First-principles data

ordered ZnSe0.25S0.75 (P-43m) | PBEsol | cell parameter a: 5.428 Å
ZrSnS2Se2 (Pm), ultrathin sheet, number of layers: 3 | PBE+D3(BJ) | cleavage energy Ecl: 0.38 J m⁻²
omega-phase Zr (0001), 5.2 Å thick | PBEsol | electron work function: 3.85 eV [observed: Zr (P63/mmc): work function = 4 eV (approximate mid-value of reported values)]
CaSiGe (R3m), (11-20) surface, 11.7 Å film | PBEsol | DOS near EF (about ±0.2 eV): 0.253 states/eV per atom
TiO2 (Pnma) | SevenNet-l3i5 (machine-learned potential) | mean atomic volume: 17.1 A^3/atom [observed: TiO2 (P42/mnm): volume = 10.41 Å³/atom (diffraction)]
Zn3S2Se (R3), In_Zn (site 4 of 4), substitution level 1/12 | LDA (remark: doubtful: the moment doesn't fit the electron count, so bands are partly filled on this k-mesh) | total spin moment per cell: 0.875 μ_B | maximum atom-resolved spin moment: 0.365 μ_B
Mg2Cd2ZnS3Se2 (P1) | r2SCAN | orientationally averaged effective hole mass (harmonic average): 0.742 m_e | formation energy referenced to the Imm2 phases of Cd4ZnS3Se2 and Mg4ZnS3Se2: -0.331 meV/atom
TaS2 (R-3m) | r²SCAN+D3(BJ) | mean atomic volume: 19.6 A^3/atom [observed: TaS2 (Fmm2): volume = 35.06 Å³/atom (diffraction)]
Co2Ni2Si7Ge (Fmm2), In substituting for Si (site 1 of 5), 1 in 14 | PBE | DOS near EF (about ±0.4 eV): 0.269 states/eV per atom
Zr4CoAu (I422) | MACE-MPA-0 (machine-learned potential) | Hill shear modulus: 24.10 GPa | polycrystalline Young's modulus (Hill): 68.01 GPa | elastic stiffness constant C11: 162.1 GPa | elastic stiffness constant C12: 127.0 GPa | elastic stiffness constant C13: 94.18 GPa | elastic stiffness constant C33: 189.6 GPa
ordered Cd0.75Hg0.25Se (P-43m) | PBE | ΔHf: -0.51 eV atom⁻¹
FeSe (P4/nmm), Sb_Se, with 25% antimony | PBE (remark: doubtful: the cells may be in different spin or electronic states, so their differences needn't come from the stated change) | DOS near EF (about ±0.4 eV): 0.944 states/eV per atom | DOS spin polarization near EF: -30.09 % | total spin moment per cell: 3.255 μ_B | maximum atom-resolved spin moment: 0.890 μ_B
cubic La2O3 (Ia-3), Sc substituting for La (site 2 of 2), 1 in 16 | LDA (remark: doubtful: it includes the strain energy of another functional's geometry) | substitution energy E_sub: 0.10 eV
Na2Au2TeSe (010) (Amm2), 9.3 Å thick | HSE06 | computed band gap: 2.85 eV
rhombohedral Bi (0001) (R-3m), 15.5 Å thick | r2SCAN | surface energy: 0.17 J m⁻² [observed: Bi (phase not stated): mean surface energy = 0.5 J/m² (513 K)]
CsCl-type KI (110), 9.2 Å thick | PBEsol+D3 | IP: 5.01 eV [observed: KI (Fm-3m): ionisation energy = 7 eV (approximate intrinsic photoelectric threshold, photoemission threshold)]